Calculated properties

PET-OMat-S (machine-learned potential) predicts that Cd6 S1 Se2 Te3 in P3m1 (remark: without LO-TO splitting) has a maximum zone-center phonon frequency (no LO-TO splitting) of 254 1/cm.

GFN1-xTB (tight binding) predicts that GeSi3 in P-6m2 (-0.75% biaxial strain in the (11-20) plane) (remark: without LO-TO splitting) has a maximum zone-center phonon frequency (no LO-TO splitting) of 450 1/cm. In experiments on Si0.75Ge0.25 (diamond-type random alloy, Fd-3m), the highest zone-centre phonon is 502 cm⁻¹ (film, 300 K, Raman scattering).

WC gives trigonal Cs₃Sb₂Br₉ in P3̄m1 (remark: without LO-TO splitting) a maximum zone-center phonon frequency (no LO-TO splitting) of 211 1/cm. Experiment gives it a highest zone-centre phonon of 210.9 cm⁻¹ (trigonal layered halide perovskite, powder, Raman scattering).

PET-MAD-S 1.6 (machine-learned potential) predicts that Al2 Sn1 in Immm (remark: without LO-TO splitting) has a maximum zone-center phonon frequency (no LO-TO splitting) of 284 1/cm.

vdW-DF-C09 predicts that LiBiBr4 in R-3m (remark: without LO-TO splitting) has a maximum zone-center phonon frequency (no LO-TO splitting) of 232 1/cm.

r²SCAN gives δ-HAlO₂ in Pmn2₁ (remark: without LO-TO splitting) a maximum zone-center phonon frequency (no LO-TO splitting) of 2729 1/cm. When HAlO2 (boehmite, orthorhombic, Cmc21) is measured, the highest zone-centre phonon is 3290 cm⁻¹ (powder, 300 K, FTIR).

PET-OMat-S (machine-learned potential) gives wurtzite InSb in P63mc (+0.8% uniaxial strain along [1-100]) (remark: without LO-TO splitting) a maximum zone-center phonon frequency (no LO-TO splitting) of 162 1/cm. Experiment gives unstrained InSb (F-43m) a highest zone-centre phonon of 184.8 cm⁻¹.

PET-MAD-S 1.6 (machine-learned potential) gives Mo3 W4 in Fmm2 (remark: without LO-TO splitting) a maximum zone-center phonon frequency (no LO-TO splitting) of 213 1/cm.

GFN1-xTB (tight binding) gives Ga1 In3 P4 in P4̄m2 (-0.8% biaxial strain in the (001) plane) (remark: without LO-TO splitting) a maximum zone-center phonon frequency (no LO-TO splitting) of 365 1/cm.

PET-OMat-S (machine-learned potential) predicts that Ge1 Pb1 Se1 Te1 in P4/mmm (remark: without LO-TO splitting) has a maximum zone-center phonon frequency (no LO-TO splitting) of 96 1/cm.

GGA-PBE gives O2 Si1 in P6₃22 (at 2 GPa) (remark: without LO-TO splitting) a maximum zone-center phonon frequency (no LO-TO splitting) of 1251 1/cm. In experiments on O2 Si1 (rutile (stishovite), P42/mnm) at ambient pressure, the highest zone-centre phonon is 967 cm⁻¹ (Raman scattering).

GGA-PBEsol predicts that Ge1 Si2 in P3̄m1 (+2.4% uniaxial strain along [1-100], other dimensions held) (remark: without LO-TO splitting) has a maximum zone-center phonon frequency (no LO-TO splitting) of 481 1/cm.

DFT-LDA gives GaB2N2P in P3m1 (at 10 GPa) (remark: without LO-TO splitting) a maximum zone-center phonon frequency (no LO-TO splitting) of 1147 1/cm.

GGA-PBEsol predicts that GaAlSb2 in R3m (remark: without LO-TO splitting) has a maximum zone-center phonon frequency (no LO-TO splitting) of 316 1/cm.

GGA-PBE predicts that Ga1 In1 P2 in P3m1 (remark: without LO-TO splitting) has a maximum zone-center phonon frequency (no LO-TO splitting) of 352 1/cm. In experiments on Ga1 In1 P2 (alloy, F-43m), the highest zone-centre phonon is 372 cm⁻¹ (infrared transmission).

rigid-ion Morse (force field) predicts that Ge2 O6 Sn1 in C222 (remark: without LO-TO splitting) has a maximum zone-center phonon frequency (no LO-TO splitting) of 1036 1/cm.

PET-OMat-S (machine-learned potential) gives Ge1 Ni3 Si3 Ti1 in Pm (remark: doubtful: it relaxed to a cell whose proportions differ from the given one's by over 8%; without LO-TO splitting) a maximum zone-center phonon frequency (no LO-TO splitting) of 386 1/cm.

GGA-PBEsol predicts that Ga1 N1 Zn3 in Pm3̄m (remark: without LO-TO splitting) has a maximum zone-center phonon frequency (no LO-TO splitting) of 398 1/cm.

SevenNet-l3i5+D3(BJ) (machine-learned potential) gives Ga1 In1 S3 in R3c (+1.5% biaxial strain in the (0001) plane) (remark: without LO-TO splitting) a maximum zone-center phonon frequency (no LO-TO splitting) of 332 1/cm.

PET-OMAD-S (machine-learned potential) predicts that WGe2 in I4/mmm (at 3 GPa) (remark: without LO-TO splitting) has a maximum zone-center phonon frequency (no LO-TO splitting) of 266 1/cm.

MACE-MPA-0 (machine-learned potential) gives Ag1 Co1 Mg1 Sb1 in Pmn2₁ (remark: without LO-TO splitting) a maximum zone-center phonon frequency (no LO-TO splitting) of 257 1/cm.

GGA-PBE gives Ni1 O1 in P4₂/mmc (-1% uniaxial strain along [100]) (remark: without LO-TO splitting) a maximum zone-center phonon frequency (no LO-TO splitting) of 642 1/cm. In experiments on unstrained Ni1 O1 (R-3m), the highest zone-centre phonon is 398.6 cm⁻¹ (295 K, infrared reflectivity).

DFT-LDA gives Mo1 Sb1 in P6̄m2 (remark: without LO-TO splitting) a maximum zone-center phonon frequency (no LO-TO splitting) of 258 1/cm.

GGA-PBE gives Al1 Ga1 P2 in P3m1 (remark: without LO-TO splitting) a maximum zone-center phonon frequency (no LO-TO splitting) of 426 1/cm.